Simulation summary

Task: estimate the DFT (PBE) result for Na<sub>3</sub>SbS<sub>4</sub> in I-43m, no. 217.
Answer: density ρ 2.77 g/cc and cohesive energy E<sub>c</sub> 3.04 eV per atom

Task: estimate the r2SCAN+rVV10 result for HfMo<sub>3</sub>Mn<sub>3</sub> in P-6m2, no. 187.
Answer: maximum local magnetic moment 2.85 μB, μ_0M_s 0.00 T, magnitude of the spin polarisation P at the Fermi energy 0.0 % and min(E<sub>non</sub>-FM) − E<sub>FM</sub> -124 meV per magnetic atom

Task: estimate the DFT (r2SCAN) result for Li2GeAs2 in Ibam.
Answer: density ρ 3.73 g/cc and cohesive energy E<sub>c</sub> 2.98 eV per atom

Task: estimate the DFT (r2SCAN) result for PbSnO<sub>3</sub> in P-31c, no. 163.
Answer: atomic volume 17.4 Å^3/atom
Experimentally, PbSnO3 (Fd-3m) has a volume of 15.39 Å³/atom (diffraction).

Q: What does DFT (r2SCAN) give for NaNi<sub>2</sub>TeO<sub>6</sub> in C2, no. 5?
A: The enthalpy of formation is -1.28 eV per atom.

Task: estimate the DFT (r2SCAN) result for Sr<sub>2</sub>NiRhO<sub>6</sub> in P1, no. 1.
Answer: enthalpy of formation -1.84 eV per atom

Q: What does r2SCAN+rVV10 give for Ag<sub>2</sub>SnTe<sub>2</sub> in P6<sub>3</sub>/mmc, no. 194?
A: The density ρ is 7.16 g/cc and the cohesive energy E<sub>c</sub> is 3.09 eV per atom.

Q: What does DFT (r2SCAN) give for Si<sub>2</sub>As<sub>2</sub>Te in Imm2, no. 44?
A: The density ρ is 4.41 g/cc, the energy relative to competing phases is 72 meV per atom and the cohesive energy E<sub>c</sub> is 3.51 eV per atom.

Q: What does hybrid DFT (HSE06) give for HfSnO<sub>4</sub> in P-4m2, no. 115?
A: The enthalpy of formation is -2.54 eV per atom.

Q: What does DFT (r2SCAN) give for Mg<sub>2</sub>CuGa<sub>3</sub> in P6<sub>3</sub>/mmc, no. 194?
A: The density ρ is 5.34 g/cc, the energy relative to competing phases is 45 meV per atom, the cohesive energy E<sub>c</sub> is 2.78 eV per atom and the total density of states (TDOS) at E<sub>F</sub> is 0.28 per eV per atom.

Q: What does DFT (r2SCAN) give for K<sub>2</sub>IrO<sub>2</sub> in I4/mmm, no. 139?
A: The atomic volume is 20.1 Å^3/atom.

Q: What does r2SCAN+rVV10 give for LiSi in I4<sub>1</sub>/a, no. 88?
A: The net magnetization is 0.00 μ_B/atom.